Computed values

rhombohedral ordered GaP₀.₆As₀.₄ (R3m) | PBE | lattice constant a: 3.959 Å | lattice parameter c: 48.52 Å
tetragonal ZrVAl₆ (P4/mmm) | PBEsol | lattice constant a: 4.026 Å | lattice parameter c: 7.830 Å
cubic InN | PBE | lattice constant a: 5.039 Å | volumetric mass density: 6.689 g/cc | mean distance to the closest neighbouring atom: 2.182 Å | minimum atomic pair distance r_min: 2.182 Å [experimental value: a = 4.98 Å (3C, 298 K), density = 6.97 g/cm³ (cubic, X-ray)]
rhombohedral AlTaCSi (R3m), Sb incorporated on the Si sublattice (SbSi), 1 in 7 | PBE | lattice constant a: 3.070 Å | lattice parameter c: 20.03 Å | mean dopant–neighbour distance over the 12 closest atoms: 3.008 Å | relative variation of the volume per atom: 2.272 %
tetragonal Zn₂SiO₄ (I4̄2d) | PBE | lattice constant a: 7.124 Å | lattice parameter c: 6.519 Å [experimental value: a = 7.007, c = 6.464 Å (diffraction structure refinement)]
tetragonal WSi₂ (I4/mmm), As incorporated on the Si sublattice (AsSi), 5.56% As | PBE | lattice constant a: 3.239 Å | lattice parameter c: 7.901 Å | mean dopant–neighbour distance over the 10 closest atoms: 2.668 Å | relative variation of the volume per atom: 0.986 %
trigonal TiSnS₄ (P3̄m1), Br incorporated on the S sublattice (BrS) (next to 3 Ti), under -1.2% of biaxial strain in the (0001) plane, 1 in 16 | PBE+D3(BJ) | lattice constant a: 3.488 Å | lattice parameter c: 11.59 Å | mean dopant–neighbour distance over the 3 closest atoms: 2.668 Å | relative variation of the volume per atom: 1.315 %
trigonal Au₃Mg₂ (P3̄m1) | PBEsol | lattice constant a: 4.491 Å | lattice parameter c: 5.607 Å
hexagonal NaLiBa₆N₂ (P6̄m2) | PBEsol | lattice constant a: 8.256 Å | lattice parameter c: 6.844 Å
zinc-blende GaAs (F-43m) | PBE | lattice constant a: 5.748 Å | volumetric mass density: 5.060 g/cc | mean distance to the closest neighbouring atom: 2.489 Å | average distance from As to its 4 nearest neighbors: 2.489 Å [experimental value: a = 5.653 Å (cubic zinc blende, XRD peak at bulk reference position), density = 5307 kg/m³, or 5.307 g/cm³ (cubic, single crystal)]
Ni (Fm-3m) | PBEsol | lattice constant a: 3.463 Å | volumetric mass density: 9.386 g/cc | mean distance to the closest neighbouring atom: 2.449 Å | average distance from Ni to its 12 nearest neighbors: 2.449 Å [experimental value: a = 3.52 Å (fcc, 298 K), density = 8.8 g/cm³ (fcc, 298 K)]
cubic LaB₆ (Pm3̄m), Zr incorporated on the La sublattice (ZrLa), 1 in 4 | r2SCAN | lattice constant a: 4.140 Å | mean dopant–neighbour distance over the 24 closest atoms: 3.092 Å | relative variation of the volume per atom: -0.929 %
skippenite (Bi₂Se₂Te), As incorporated on the Se sublattice (AsSe), 7.14% As | PBE+D3(BJ) | lattice constant a: 4.216 Å | lattice parameter c: 28.85 Å | mean dopant–neighbour distance over the 3 closest atoms: 2.850 Å | relative variation of the volume per atom: -0.609 %
NiCuAl (P3m1) | PBE | lattice constant a: 2.685 Å | lattice parameter c: 6.040 Å | volumetric mass density: 6.571 g/cc | mean distance to the closest neighbouring atom: 2.490 Å | minimum atomic pair distance r_min: 2.455 Å
orthorhombic Al₃N₂As (Imm2) | PBE | lattice constant a: 3.299 Å | b-axis lattice constant: 10.35 Å | lattice parameter c: 4.825 Å
trigonal SnGe₁₁ (P3m1) | PBE | lattice constant a: 4.148 Å | lattice parameter c: 20.14 Å